TaVSn (Imma) was studied in PBEsol+DMFT, where its calculated band gap E_g equals 0.00 eV.

Within LDA, Ga4NP2Sb (P-4m2) is found to have a calculated band gap E_g of 0.00 eV.

ordered Ga0.5Al0.5N (I-42d) was studied in HSE06, where its calculated band gap E_g equals 4.28 eV.

AuAgSrGe2 (I-4m2) was studied in optPBE-vdW, where its calculated band gap E_g equals 0.00 eV.

V2TaSi6 (C222) was studied in HISS, where its calculated band gap E_g equals 0.00 eV.

Within HSE06, Mg3RhCu2 (P4/mmm) is found to have a calculated band gap E_g of 0.00 eV.

AlMn2Ge (I4mm) (on the lattice of Mn2GaGe) was studied in r2SCAN+rVV10, where its calculated band gap E_g equals 0.00 eV.

ZnPdLu2O6 (R-3) was studied in LDA, where its calculated band gap E_g equals 1.61 eV.

Within r²SCAN, CuIrMo3Ti3 (R3) is found to have a calculated band gap E_g of 0.00 eV.

27R-silicon carbide (+2% uniaxial strain along [0001]) was studied in DD-r2SCANH, where its calculated band gap E_g equals 3.19 eV. In the lab, unstrained SiC (4H, P63mc) shows a band gap of 3.2 eV (scanning tunnelling spectroscopy).

Within HSE06, Ni2LaPN (Cmcm) is found to have a calculated band gap E_g of 0.00 eV.

Within HSE06, SnHfO4 (Cmmm) (+1% biaxial strain in the (001) plane, other dimensions held) is found to have a calculated band gap E_g of 3.96 eV.